Computed values

tetragonal Ti3 W1 Zn2 (space group P4/mmm) | PET-OMat-S (machine-learned potential) | mean atomic volume 15.9 Å³ per atom
trigonal In2 Rh2 Sn1 (space group P-3m1) | BLYP | mean atomic volume 21.4 Å³ per atom
trigonal S1 Se1 Sn1 (space group P-3m1) | r2SCAN+D3(BJ) | mean atomic volume 24.6 Å³ per atom
NaAgAl2S4 (space group I-4), +2% biaxial strain in the (001) plane | r2SCAN+D3(BJ) | mean atomic volume 21.6 Å³ per atom
tetragonal Ag2 In4 Zr1 (space group P4/mmm) | GGA-PBEsol | mean atomic volume 21.4 Å³ per atom
HfSnPt2Se8 (space group P2/m) | MACE-MPA-0+D3(BJ) (machine-learned potential) | mean atomic volume 22.9 Å³ per atom
CsCl-type VRu | GGA-PBEsol | mean atomic volume 13.1 Å³ per atom [lab value: volume 13.50 Å³/atom (diffraction)]
tetragonal As2 Rh1 Ru1 Sr1 (space group I-4m2) | r²SCAN | mean atomic volume 20.0 Å³ per atom